acetic acid adsorbed on Si0.5Ge0.5(100), with OH on each dimer's Si and H on its Ge, on alternate sides of the row, associative (non-dissociative) adsorption at 0.82 nm⁻²
functional: HSE06-D3//r2SCAN+rVV10
remark: not checked against measurements; one random arrangement of the alloy; at best metastable, as a reacted form is lower in r2SCAN+rVV10
energy of adsorption, negative when adsorption is favorable: -0.89 eV

gas-phase reaction Si(OtBu)4 + NH3 → Si(NH2)(OtBu)3 + tBuOH
functional: PBE0-D3(BJ)
remark: not checked against measurements; the barrier from the reactants' complex may be much higher
Δ‡H (one step, 298 K, from separated reactants): 154.2 kJ/mol
entropic term ΔS‡ of the one-step barrier at 298 K and 1 bar, measured from separated reactants: -158 J/(mol K)

Ge(100)-(2×1), with one H on each dimer atom, reaction BuSH → SBu* + H* (by S-H scission; BuSH = butanethiol), 1.28 nm² cell, gas at 10 Pa
functional: transition-state theory on rev-vdW-DF2//r2SCAN+rVV10
remark: this method missed its lab check on sticking probabilities; the product can fall back, so it assumes a further step that takes 1 s
log10 of the net rate per site in s⁻¹ at 150 °C, for this reaction in the absence of competing ones: -10.5
log10 of the net rate per site in s⁻¹ at 250 °C, for this reaction in the absence of competing ones: -10.4
log10 of the net rate per site in s⁻¹ at 350 °C, for this reaction in the absence of competing ones: -10.9
log10 of the net rate per site in s⁻¹ at 450 °C, for this reaction in the absence of competing ones: -11.3

aqueous species PO$_{4}$³⁻, tetrahedral geometry, singlet state
functional: ωB97M-V/SMD//B3LYP-D4 with no outer waters
HOMO energy level (E$_{HOMO}$): -8.245 eV
E(LUMO) (may correspond to a diffuse state): 1.327 eV
solvation energy ΔE$_{solv}$ in implicit solvent: -2167.7 kJ/mol
dipole moment (origin at the center of mass): 0.00 D

a-Si$_{3}$N$_{4}$ surface bearing 4.3 NH$_{2}$ groups and 4.3 NH groups per nm², Mo(CO)6 adsorbed on a full inhibitor layer of trichloro(propyl)silane (bound by Si(nPr)Cl3 + H* → SiC3H7Cl2* + HCl; 2.6 per nm²), 1.16 nm² of surface per supercell
functional: r2SCAN+rVV10
remark: not checked against measurements; one patch of a glass that a learned potential made; the slab has a lower form
energy change on adsorption of the intact molecule (negative if bound): -0.60 eV

bare Ag(111), ordered monolayer of the phosphonic acid C8H19O3P (R-PO(OH)2 → RPO3H* + ½ H2, R = octyl), 3.97 molecules per nm², 2 per cell
functional: r2SCAN+rVV10 on rev-vdW-DF2 geometries
remark: this kind of calculation missed its lab check; such changes were mostly too negative
work function change upon coating: -0.50 eV

decomposition of surface-bound SiHF to surface-bound SiF and hydrogen adatom on Ir(111)
functional: rev-vdW-DF2
remark: the saddle is mainly another motion than the bond's breaking
silicon-hydrogen distance in the activated complex (bond being broken): 1.52 Å
imaginary frequency of the transition state (magnitude, rigid slab): 105 cm-1
net charge on the adsorbate at the saddle point (Bader partitioning): 0.82 e
change in forward activation energy on including zero-point energy: -0.02 eV

clean TiSi$_{2}$(001) with the C54 structure, HfI4 adsorbed, 1.57 nm² slab cell, gas phase at 10 Pa
functional: transition-state theory on optB88-vdW//r2SCAN+rVV10
remark: not checked against measurements; the slab has a lower form
log10 θ$_{eq}$ of the intact molecule at 250 °C, neglecting reactions: 0.0

the gas-phase dissociative ionization e⁻ + MoCl5(SMe2) → MoCl4(SMe2)⁺ + Cl + 2 e⁻
functional: r2SCAN-D4//ωB97X-D3(BJ)
remark: not checked against measurements
thermochemical threshold at 0 K: 9.92 eV

amorphous Al$_{2}$O$_{3}$ film surface with an areal OH density of 7.2/nm², reaction Hf(OiPr)4 → Hf(OiPr)3* + OiPr* (Hf(OiPr)4 = tetraisopropoxohafnium), 2.22 nm² of surface per supercell
functional: HSE06-D3(BJ)//r2SCAN+rVV10
remark: r2SCAN+rVV10 missed its lab check on barriers; a higher saddle may lie on the way; an unconfirmed saddle; includes a surface proton's move; one patch of a glass that a learned potential made; other bonds change too; the saddle may be that of another motion; the slab has a lower form
activation barrier relative to the adsorbed state: 0.13 eV

Pt_2 adsorbed on O-for-N substituted TiN(111) (the next N layer fully replaced by O), lowest-energy structure found, unreacted with the surface
functional: RPBE
remark: the same calculation in r2SCAN+rVV10 missed its lab check; rests on an intact structure that is metastable against reacting with the surface; the heaped form may be barely stable, or a saddle; an idealized termination
E/atom above the bulk metal: 2.96 eV
per-atom atomisation energy of the adsorbed cluster into gas-phase atoms, leaving the clean slab: 1.87 eV

clean m-ZrO$_{2}$(-111), reaction Zr(acac)* + Hacac(g) → Zr(acac)2* + H* (on O) at a top Zr atom (originally bonded to 6 O), periodic surface cell, 1.33 nm² in area
functional: rev-vdW-DF2//r2SCAN+rVV10
remark: not checked against measurements; a state may be metastable; crowded by its periodic images
ligand uptake energy (negative = exothermic): -1.82 eV

BN (boron nitride) (F-43m), Mg substitutional on B, q = -1, no scattering by free electrons or holes
functional: HSE06 (partly with r2SCAN force constants) + T-matrix and Boltzmann transport
remark: the same calculation in r2SCAN missed its lab check on dopants that give free carriers; the defect's scattering is probably a little low
k$_{L}$ (300 K, defect conc. 1e17 cm⁻³): 902 W/m·K
phonon heat conductivity for 1 × 10¹⁸ defects per cubic centimetre at room temperature: 875 W/m·K
κ$_{L}$ at room temperature with 1 × 10¹⁹ defects/cm³: 730 W/m·K
phonon thermal conductivity at room temperature and a defect density of 1 × 10²⁰ cm⁻³: 418 W/m·K
κ$_{ph}$ (T = 300 K, n$_{def}$ = 1 × 10²¹ cm⁻³): 167 W/m·K

gaseous OF2, name: oxygen difluoride
functional: binary-encounter-Bethe (BEB) theory on Hartree-Fock orbitals with an ωB97M-V threshold
remark: not checked against measurements
electron kinetic energy at the ionisation cross-section peak (E$_{peak}$): 125 eV

gaseous NbO, name: niobium monoxide
functional: ωB97M-V//ωB97X-D3(BJ)
adiabatic IP: 6.98 eV

polar orthorhombic zirconia, Pb substitutional on Zr
functional: r2SCAN with HSE06 band edges
remark: a further charge may be stable
maximum stable charge state: 0.00 e
q$_{min}$ (lowest stable charge state): -2 e

wurtzite zinc oxide, Bi substitutional on Zn, chemical potentials referenced to the elemental phases
functional: rev-vdW-DF2 with HSE06 band edges
remark: not checked against measurements
formation energy with the Fermi level at midgap: 1.25 eV
preferred defect charge q with the electron chemical potential at mid-gap: 1 e

methylated amorphous SiO2 (a model of SiOCH), with 2.8 Si-CH3 and 1.4 OH per nm², reaction O-[C5H15N2Si]* + Ru(EtCp)2 → O-Ru(EtCp)* + [C5H15N2Si]EtCp (Ru(EtCp)2 = bis(ethylcyclopentadienyl)ruthenium) at a full inhibitor layer of tris(dimethylamino)(methyl)silane (bound by SiMe(NMe2)3 + H* → SiC5H15N2* + C2H7N; 0.7 per nm²), 1.45 nm² cell
functional: optB88-vdW//r2SCAN+rVV10
remark: not checked against measurements; from a constrained structure, not a true saddle; one patch of a glass that a learned potential made; the slab may have a lower form
transition-state level, with the zero of energy at the separated reactants: 3.26 eV
activation barrier relative to the adsorbed state: 4.18 eV

AlH(N(CH3)2)2 adsorbed on Al/Ni-terminated NiAl(110)
functional: r2SCAN+rVV10//rev-vdW-DF2
remark: the same calculation in rev-vdW-DF2 missed its lab check
E$_{ad}$ (negative = bound): -3.06 eV
formation energy ΔE$_{f}$ with respect to solid aluminum and gaseous CH$_{4}$, NH$_{3}$ and H$_{2}$: 1.16 eV

polar orthorhombic (Pca21) ZrO$_{2}$ with Ti on 6.25% of the cation sites, ε$_{biax}$ = +3%, (001) film, one Zr$_{30}$Ti$_{2}$O$_{64}$ SQS, monodomain, axes: 1 long, 3 along P (P = 0 in fluorite)
functional: DFT-LDA
remark: not checked against measurements
elastic stiffness coefficient c11 (Voigt notation): 204 GPa
elastic stiffness coefficient c22 (Voigt notation): 339 GPa
elastic stiffness coefficient c33 (Voigt notation): 327 GPa
elastic stiffness coefficient c23 (Voigt notation): 108 GPa
elastic stiffness coefficient c13 (Voigt notation): 70 GPa
elastic stiffness coefficient c12 (Voigt notation): 48 GPa

Li$_{2}$BaSi (Pmmn), lattice constants a < c < b
functional: DFT (r2SCAN)
unit-cell parameter a: 4.665 Å
b-axis length: 6.727 Å
unit-cell parameter c: 6.310 Å
lab value: a = 6.74, b = 4.682, c = 6.265 Å (295 K, X-ray diffraction, on the paper's own axes)

SiF$_{2}$ adsorbed on Ru/Si-terminated CsCl-type RuSi(110)
functional: rev-vdW-DF2
remark: this method missed its lab check
E$_{ad}$ (negative = bound): -2.34 eV
formation energy E$_{f}$ with respect to gaseous HF, SiH$_{4}$ and H$_{2}$: -3.43 eV

InGaZnO$_{4}$ in the amorphous phase, O atom (bonded to 1 In, 2 Ga and 1 Zn; 3.18 Å from the defect) at an O vacancy holding one H (charge -1; as H on metal; the missing O was bonded to 1 In and 3 Ga; nearest metals Ga at 2.0 Å, Ga at 2.2 Å, Ga at 2.5 Å, In at 2.5 Å and In at 2.9 Å)
functional: LAK on r2SCAN geometries
remark: such values missed their lab check; a learned potential made the glass; metals trap two of the electrons, and in HSE06 such forms are almost never as stable as charge +1
¹⁷O QCC (C_Q): -1.77 MHz

wurtzite-type AlN with chromium substituted on 41.7% of the cation sites, zero external stress, random alloy modelled by one Al$_{28}$Cr$_{20}$N$_{48}$ SQS
functional: hybrid DFT (HSE06)
remark: the same calculation in r2SCAN+rVV10 missed its lab check; an electronic state is unsure
electromechanical coupling factor kt²: 49.3 %

antipolar orthorhombic (Pbca) ZrO$_{2}$ doped with 6.25 cat.% Ge, polar-phase (001) in-plane lattice, ε$_{∥}$ = -1%, this phase in its lowest-energy epitaxial orientation, single quasirandom Zr$_{30}$Ge$_{2}$O$_{64}$ supercell
functional: HSE06 on r2SCAN+rVV10 geometries
remark: not checked against measurements
calculated band gap (counting any defect levels): 4.97 eV

3R-molybdenum disulfide, Ti interstitial
functional: hybrid DFT (HSE06)
remark: a lower state may be missing; a less sure level; may be too deep; less sure for a partly filled d or f shell; a charge may not be stable; this method missed its lab check
ε(+/2+) − E$_{v}$: 0.99 eV
E$_{c}$ − ε(+/2+): 0.35 eV
ε(0/+) − E$_{v}$: 1.18 eV
E$_{c}$ − ε(0/+): 0.16 eV

glassy HfF$_{4}$, reaction HfBr* + F* + SiBr4(g) → HfBr2* + SiFBr3(g) at a top Hf atom (originally bonded to 6 F), periodic surface cell, 1.39 nm² in area
functional: r2SCAN+rVV10
remark: not checked against measurements; one site of one small amorphous model
ligand uptake energy (negative = exothermic): -0.28 eV

gas-phase dissociative electron attachment e⁻ + Me2NNH2 → NMe2 + NH2⁻, parent molecule: 1,1-dimethylhydrazine
functional: ωB97M-V//ωB97X-D3(BJ)
remark: not checked against measurements
thermochemical threshold at 0 K: 1.92 eV

boron–scandium neutral-atom pair in isolation, most stable electronic state found
functional: scalar-relativistic r2SCAN
energy of the next electron configuration found above the lowest at 0.1 Å separation: 0.20 eV
energy of the next electron configuration found above the lowest at 0.125 Å separation: 0.22 eV
energy of the next electron configuration found above the lowest at 0.15 Å separation: 0.24 eV
energy of the next electron configuration found above the lowest at 0.2 Å separation: 0.07 eV
energy of the next electron configuration found above the lowest at 0.25 Å separation: 0.07 eV
energy of the next electron configuration found above the lowest at 0.3 Å separation: 0.24 eV

the gas-phase dissociative electron attachment e⁻ + Mo(OH)3 → Mo(OH)2 + OH⁻
functional: PBE0-D3(BJ)//ωB97X-D3(BJ)
remark: not checked against measurements
thermochemical threshold at 0 K: 2.77 eV

P42/nmc tetragonal HfO$_{2}$ containing 6.25% silicon on the metal sites, polar-phase (111) in-plane lattice, ε$_{∥}$ = +2%, this phase in its lowest-energy epitaxial orientation, single quasirandom Hf$_{30}$Si$_{2}$O$_{64}$ supercell
functional: r2SCAN+rVV10
remark: the tetragonal cell is distorted, and is tetragonal only on average
volume/cation: 33.32 Å^3
average biaxial film stress σ$_{f}$ (compressive negative): 1.6 GPa

amorphous In-Ga-Zn oxide (In:Ga:Zn = 2:1:1), Zn atom (bonded to 5 O; to 4 O without the defect; 3.00 Å from the defect) at an O vacancy holding one H (charge -1; as H on metal; the missing O was bonded to 3 In and 1 Zn; nearest metals Ga at 1.6 Å, In at 1.7 Å, In at 2.4 Å, Zn at 3.0 Å and In at 3.6 Å)
functional: LAK on r2SCAN geometries
remark: such values missed their lab check; a learned potential made the glass; metals trap two of the electrons, and in HSE06 such forms are almost never as stable as charge +1
C_Q(⁶⁷Zn): -10.2 MHz